Crystal & Space group & Case & Functional & Result & expt. \\
\hline
SrCF & C2/m & - & DFT (r2SCAN) & conduction-band effective mass 0.87 m_0 & - \\
C7H10O5 & P2_1 & at a pressure of 1.5 GPa & rVV10 & lowest ω_opt(Γ) (< 0 if imaginary) 59.10 cm-1 & - \\
NaZnI3 & C2/m & - & r2SCAN+rVV10 & avg. NN distance at the Na site (3 neighbors) 3.254 Å & - \\
antiferrodistortive SrTiO3 & - & +0.75% isotropic strain within the (110) plane & AK13 & theoretical lowest direct band-gap energy E_dir 2.328 eV & unstrained SrTiO3 (perovskite, I4/mcm): band gap = 3.26 eV (single crystal, 3 K, optical absorption) \\